DFT results

Within PBEsol+D3(BJ), the (100) facet of Ag2GeS3 [No. 36] (11.7 Å slab) is found to have a computed band gap of 1.16 eV. Experiment gives Ag2GeS3 (Cmc21) an optical gap of 2.04 eV (extrapolated as for an indirect gap, at an unstated temperature, by diffuse reflectance, on a polycrystalline sample).
ordered Cd0.75Hg0.25Te [No. 215] was studied in DFT-HSE06, where its computed band gap equals 0.99 eV. In the lab, Cd0.75Hg0.25Te (alloy, F-43m) shows an optical gap of 1.15 eV (film, electrodeposited as x = 0.72, annealed at 300 C with Hg loss, optical absorption).
Within LAK, ScBiAl2O6 [No. 132] is found to have a computed band gap of 2.90 eV.
The (10-10) surface of TiSi [P63/mmc] (5.9 Å film) was studied in DFT-PBE, where its computed band gap equals 0.00 eV. Measurements on bulk TiSi (Pnma) find a band gap of 0 eV (metallic, no gap).
Within HSE06@PBE, KInTe2 [No. 140] is found to have a computed band gap of 1.68 eV.
Within DFT-PBEsol, Pb2SSe [R-3m] is found to have a computed band gap of 0.17 eV. In the lab, PbS0.5Se0.5 (alloy, Fm-3m) shows a band gap of 0.33 eV (300 K).
corundum-type indium sulfide was studied in GLLB-SC, where its computed band gap equals 1.26 eV. In experiments on In2S3 (beta, tetragonal, I41/amd), the band gap is 2.0 eV (single crystal, optical absorption).
Tl6Al2Ga4S3Se9 [No. 8] was studied in HSE06@PBE, where its computed band gap equals 0.83 eV.
NbMoS4 [No. 8] was studied in vdW-DF-C09, where its computed band gap equals 0.00 eV.
MnZnTe2 [No. 160] was studied in DFT-PBE (remark: not the ground state), where its computed band gap equals 0.18 eV. Experiment gives MnZnTe2 (alloy, F-43m) an optical gap of 2.0 eV (UV-vis-NIR absorption edge).
Within DFT-PBEsol, a sheet of alpha-GeSe [Pnma] (3 layers) is found to have a computed band gap of 0.87 eV. Experiment gives GeSe (Pnma) a band gap of 1.26 eV (nanostructure, 4 layers, diffuse reflectance).
Within DFT-r2SCAN, Cs2O (cesium oxide) [No. 166] is found to have a computed band gap of 0.78 eV. In the lab, Cs2O (R-3m) shows a band gap of 2.0 eV.